Computed values

We ran DFT-HSE06 on a tin atom occupying an aluminum lattice site (Sn_Al) (2-fold site) in Al9BaMn2 [P6/mmm] (3.7% Sn doping) and found that its near-Fermi-level density of states (DOS, window half-width ≈ 0.4 eV) is 0.256 states/eV per atom, its spin polarization near EF is -38.93 %, its net spin magnetization integrated over the cell is 11.83 μB and its largest atomic spin magnetic moment is 2.817 μB.
We ran DFT-PBEsol on a (10-10)-oriented surface of Co2Fe7 [P-3m1] (film thickness 10.3 Å) and found that its mean nearest-neighbour (NN) spacing is 2.365 Å, its slab thickness d between the centres of the outermost atoms is 9.069 Å and its shortest nearest-neighbor distance is 2.257 Å.
We ran DFT-r2SCAN on Cs2Pb2STe2 [C2/m] and found that its average volume per atom is 44.5 Å³/atom.
We ran DFT-r2SCAN on Pd8Au [I4/mmm] and found that its average volume per atom is 15.2 Å³/atom.
We ran DFT-r2SCAN on Co2GePSr [I4mm] and found that its ΔEf is -0.61 eV/atom.
When a (110)-oriented surface of zinc-blende BP (film thickness 19.2 Å) is calculated with DFT-r2SCAN, the computed minimum direct energy gap is 1.727 eV. Experiment gives BP (F-43m) a smallest direct gap of 4.25 eV (film, photo- and electroreflectance).
We ran vdW-DF3-opt1 on a (100)-oriented surface of Mg4Zr5 [I4/mmm] (film thickness 9.4 Å) and found that its near-Fermi-level density of states (DOS, window half-width ≈ 0.2 eV) is 1.241 states/eV per atom.
We ran r2SCAN+SOC on a (110)-oriented surface of Al5Fe3 [P4/mmm] (film thickness 4.1 Å) and found that its near-Fermi-level density of states (DOS, window half-width ≈ 0.2 eV) is 0.469 states/eV per atom, its largest atomic spin magnetic moment is 2.468 μB and its largest single-atom μ_orb (magnitude) is 0.055 μB.